Computed values

Crystal; Symmetry; Case; Method; Remark; Result; measured
CdSe; R3m; -3% uniaxial strain along [1-100], other dimensions held; DFT-r2SCAN; -; calculated smallest valence-to-conduction band gap at the same k-point 1.073 eV; unstrained CdSe (P63mc): band gap 1.73 eV (bulk)
YGaF6; Fm-3m; -; DFT-HSE06; -; calculated smallest valence-to-conduction band gap at the same k-point 9.024 eV; -
LiTiNO; P-6m2; keeping the LiZrNO lattice; DD-RSH-CAM; -; calculated smallest valence-to-conduction band gap at the same k-point 1.749 eV; -
CoBr3; C2/m; keeping the RhBr3 lattice; evGW0@r²SCAN; -; calculated smallest valence-to-conduction band gap at the same k-point 2.807 eV; -
RbScGeCl6; P312; (10-10) in-plane biaxial strain of -2.25%, no out-of-plane cell relaxation; GW (G0W0 from PBE); -; calculated smallest valence-to-conduction band gap at the same k-point 5.710 eV; -
LiAg3I4; I-42m; -; r²SCAN+D3(BJ); -; calculated smallest valence-to-conduction band gap at the same k-point 2.433 eV; -
Sc2In2AlN5; C2/m; -; DFT-HSE06; -; calculated smallest valence-to-conduction band gap at the same k-point 2.788 eV; -
Sr2SeI2; P-3m1; keeping the Sr2TeI2 lattice; vdW-DF2; -; calculated smallest valence-to-conduction band gap at the same k-point 2.822 eV; -
Cs2KZrOF5; I4mm; -; GW (G0W0 from HSE06); -; calculated smallest valence-to-conduction band gap at the same k-point 8.047 eV; -
rock-salt CaSe; Fm-3m; -; mBJ; -; calculated smallest valence-to-conduction band gap at the same k-point 3.718 eV; smallest direct gap 4.9 eV (NaCl type, single crystal, 2 K, direct gap at X point)
ScAlN2; C2/m; uniaxial [100] strain of +2%, laterally clamped; DFT (LDA); -; calculated smallest valence-to-conduction band gap at the same k-point 1.484 eV; -
CdHfO3; Cmcm; -; DFT-PBEsol; -; calculated smallest valence-to-conduction band gap at the same k-point 2.630 eV; -
8H-SiC; -; under uniaxial strain of +3% in the [0001] direction; DFT-HSE06; -; calculated smallest valence-to-conduction band gap at the same k-point 3.855 eV; unstrained SiC (cubic, F-43m): smallest direct gap 6.0 eV (300 K)
LuBiO3; R-3; on the lattice of LaBiO3; DFT-HSE06; -; calculated smallest valence-to-conduction band gap at the same k-point 4.313 eV; -
LiCuGa2Se4; I-42m; +0.5% uniaxial strain along [100]; DSH; -; calculated smallest valence-to-conduction band gap at the same k-point 2.134 eV; -
Zn2SeTe; P3m1; -; v2-sregTM; -; calculated smallest valence-to-conduction band gap at the same k-point 0.851 eV; ZnSe0.5Te0.5 (alloy, F-43m): band gap 2.12 eV
cubic Cs2NaAlF6; -; (001) in-plane biaxial strain of +2%, no out-of-plane cell relaxation; WC; -; calculated smallest valence-to-conduction band gap at the same k-point 6.533 eV; -
CdAl2GeN4; I-42m; keeping the ZnAl2GeN4 lattice; DFT-r2SCAN; -; calculated smallest valence-to-conduction band gap at the same k-point 3.050 eV; -
Be2SSe; P-4m2; (100) in-plane biaxial strain of +2%, no out-of-plane cell relaxation; PBEsol0; -; calculated smallest valence-to-conduction band gap at the same k-point 4.243 eV; -
SiH3I; Pmn21; on the lattice of SiH3Br; SG4; -; calculated smallest valence-to-conduction band gap at the same k-point 3.519 eV; -
Li2SiSe3; Imm2; -; DFT-PBEsol; -; calculated smallest valence-to-conduction band gap at the same k-point 0.896 eV; -
Sr2Cu2ZrSe5; C2/m; -; DFT-HSE06; -; calculated smallest valence-to-conduction band gap at the same k-point 0.875 eV; -
Sn5PbAs6; Cm; keeping the Sn5GeAs6 lattice; r²SCAN+D3(BJ); doubtful: the gap is so narrow that the bands may be crossed or inverted; calculated smallest valence-to-conduction band gap at the same k-point 0.216 eV; -
SrIn2I4; C2/m; -2.4% biaxial strain in the (010) plane, other dimensions held; DFT-HSE06; -; calculated smallest valence-to-conduction band gap at the same k-point 2.932 eV; -
In2Al3N5; R3m; at a pressure of 15 GPa; DSH+SOC; -; calculated smallest valence-to-conduction band gap at the same k-point 2.746 eV; -
GeSe2O6; P21/c; biaxial ε∥ = +1%, (100) plane; PBEsol0; -; calculated smallest valence-to-conduction band gap at the same k-point 6.499 eV; unstrained GeSe2O6 (P21/c): band gap 5.27 eV (powder, optical diffuse reflectance)
GaAl5SbAs5; P3m1; -4.5% biaxial strain in the (0001) plane; DFT-HSE06; -; "calculated smallest valence-to-conduction band gap at the same k-point 0.978 eV; strain energy Es 53.11 meV atom⁻¹; mean in-plane stress (negative in compression) -8.406 GPa"; -
CdHg2ZnS4; Cm; -1% uniaxial strain along [100]; GW (G0W0 from HSE06); -; calculated smallest valence-to-conduction band gap at the same k-point 1.516 eV; -
CsRbAgSb; Ama2; +3% biaxial strain in the (001) plane, other dimensions held; TASK; -; calculated smallest valence-to-conduction band gap at the same k-point 2.252 eV; -
InGa5P6; P31m; keeping the InGa5As6 lattice; DFT-HSE06; -; calculated smallest valence-to-conduction band gap at the same k-point 1.505 eV; -
CuGaC4N4; P-43m; +1.5% uniaxial strain along [111]; DFT-HSE06; -; calculated smallest valence-to-conduction band gap at the same k-point 4.775 eV; -
HfS3; P21/m; +3% uniaxial strain along [010]; HSE06+D3; -; "calculated smallest valence-to-conduction band gap at the same k-point 2.118 eV; strain energy Es 8.319 meV atom⁻¹; uniaxial tensile stress (negative in compression) 4.334 GPa"; HfS3 (monoclinic ZrSe3-type, P21/m): smallest direct gap 2.3 eV (nanostructure, UV-vis-NIR absorption)